DFT results

According to r²SCAN+rVV10, Si<sub>7</sub>C<sub>7</sub>H<sub>4</sub> in Amm2 has a theoretical density of 2.66 g cm⁻³, an E<sub>compound</sub> − E<sub>competing</sub> phases of 31 meV atom⁻¹ and a cohesive energy of 5.65 eV atom⁻¹. According to r²SCAN, the (013) facet of molybdenum nickel boride MoNiB in Pnma (non-spin-polarized) has a workfunction of 4.72 eV. According to r²SCAN+U, Mn3In3SnSbO12 in R3 has an incompressibility of 149 GPa. According to r²SCAN, the cesium nickel aluminum telluride CsNi<sub>16</sub>Al<sub>10</sub>Te<sub>2</sub> in P4/mmm has a V/N of 14.0 Å^3/atom. According to r²SCAN, intermetallic Ti<sub>6</sub>Ru<sub>7</sub>Al in R-3 has an enthalpy of formation of -0.86 eV atom⁻¹. At the r²SCAN level, the barium copper scandium sulfide BaCuScS<sub>3</sub> in Cmcm shows a donor level depth E<sub>C</sub> − E<sub>D</sub> (hydrogenic model) of 46.8 meV, an a<sub>B</sub>* of a hydrogen-like donor of 8.9 Å and a static dielectric constant for point-charge screening of 17.3. According to r²SCAN, the (110) surface of Mo6Ni16As7 in Fm-3m (no spin) has an E<sub>surf</sub> of 1.64 J/m². According to r²SCAN+rVV10, HgBeO2 in P-1 has a V/N of 12.7 Å^3/atom. At the HSE06 level, intermetallic MgTaCoZn in F-43m shows a calculated minimum direct band gap of 1.18 eV and a calculated electronic band gap E<sub>g</sub> with SOC included of 0.82 eV. According to HSE06, CeTh6ZrO16 in R-3m has a calculated energy gap of 3.08 eV. According to r²SCAN+rVV10, the cadmium aluminum telluride CdAl<sub>2</sub>Te<sub>4</sub> in Pc has an enthalpy of formation of -0.55 eV atom⁻¹. According to r²SCAN, the yttrium aluminum arsenide YAlAs<sub>2</sub> in P3m1 has an incompressibility of 67 GPa. According to r²SCAN+rVV10, the (110) surface of KGaTe2 in I4/mcm has an E<sub>surf</sub> of 0.31 J/m². At the rev-vdW-DF2 level, CsZr3Te2 in P4/nmm shows a V/N of 37.2 Å^3/atom. According to r²SCAN+U, the iron chromium molybdenum oxide Fe<sub>7</sub>CrMo<sub>12</sub>O<sub>48</sub> in R3 (remark: the magnetic order is undecided) has a largest local moment of 4.04 Bohr magnetons, a saturation magnetic polarisation J<sub>s</sub> of 0.12 T and a lowest energy among non-FM spin configurations, referenced to FM of -8 meV per magnetic atom. According to r²SCAN, TiFeSn in F-43m has an enthalpy of formation of -0.11 eV atom⁻¹. According to r²SCAN, the (101) facet of zirconium nitride Zr<sub>7</sub>N<sub>9</sub> in C2/m has a workfunction of 3.57 eV. According to r²SCAN, intermetallic Th<sub>2</sub>Ir<sub>2</sub>Pt<sub>4</sub>Ga in R-3m has a V/N of 18.6 Å^3/atom. At the HSE06+D3 level, NbW<sub>2</sub>Se<sub>2</sub>S<sub>3</sub>Cl in Pm shows a calculated minimum direct band gap of 1.51 eV. According to r²SCAN+rVV10, ordered SrTe<sub>0.2</sub>Se<sub>0.8</sub> in R-3m has an incompressibility of 44 GPa. According to r²SCAN+rVV10, strontium zinc oxide in Pnma has a calculated energy gap of 2.77 eV. When SrZnO2 (Pnma) is measured, the band gap is 3.95 eV (nanostructure, optical absorption edge). At the r²SCAN+rVV10 level, Na3CuSc2In2S8 in P2/m shows an incompressibility of 61 GPa. According to r²SCAN, the (210) surface of SrCaBN2F in Pnma has an E<sub>surf</sub> of 0.61 J/m². At the r²SCAN+rVV10 level, Ga<sub>2</sub>Se<sub>2</sub>S in R3m shows a calculated energy gap of 1.44 eV.